DFT results

## orthorhombic PtSi (space group Pnma)
LDA results
remark: doubtful: it includes the strain energy of another functional's geometry
formation energy: -0.7 eV atom⁻¹
expt.: formation enthalpy -120 kJ/mol (298.15 K)

## CuNi2Co(100) surface (space group I4/mmm, tetragonal), 7.0 Å thick
PBEsol results
density of states within about 0.2 eV of the Fermi energy: 1.386 states/eV per atom
spin polarization P close to the Fermi level: -74.17 %
largest local spin magnetic moment μ_spin: 1.894 μB

## Al2Ga2N3As (space group P1, triclinic), neutral aluminum-on-arsenic antisite (Al_As) (next to 1 Al and 3 Ga), vs. pure elements, 32 atoms/cell
PBEsol+D3(BJ) results
remark: doubtful: it includes the strain energy of another functional's geometry
E_f: 2.4 eV

## Cr4AuGeC2 (space group P-6m2)
PBEsol+DMFT results
calculated band gap: 0.0 eV

## rocksalt PbTe (space group Fm-3m, cubic), tantalum dopant on a lead site (Ta_Pb), 1 of 16 replaced
PBEsol results
remark: doubtful: the moment doesn't fit the electron count, so bands are partly filled on this k-mesh
total magnetic moment per cell: 2 μB
largest local spin magnetic moment μ_spin: 1.088 μB

## AlCu2Ni (space group R3m, rhombohedral)
PET-OMat-S (machine-learned potential) results
volume per atom: 12 Å3/atom

## PbCa2Br6, selenium dopant on a bromine site (Se_Br) (next to 1 Ca and 2 Pb) in a sheet, 1 of 18 replaced
r2SCAN results
energy of substitution: 2.5 eV

## TiCuGe(010) surface (space group Pnma, orthorhombic), 7.6 Å thick
r2SCAN results
work function φ: 4.4 eV

## PbSn3Nb2 (space group Fdd2, orthorhombic)
PBEsol results
volume per atom: 22 Å3/atom

## Nb3W2Mo (space group P4mm), (110) surface, 6.8 Å film
r2SCAN results
density of states within about 0.2 eV of the Fermi energy: 1.073 states/eV per atom

## InLa2Si2 (space group P4/mbm, tetragonal), neutral vacant silicon site (Va_Si), supercell size: 30 atoms
PBEsol results
density of states within about 0.4 eV of the Fermi energy: 0.491 states/eV per atom

## HgTeCl (space group P-1, triclinic), two-dimensional structure, thickness of 2 layers
rVV10 results
ionization potential (IP): 5.6 eV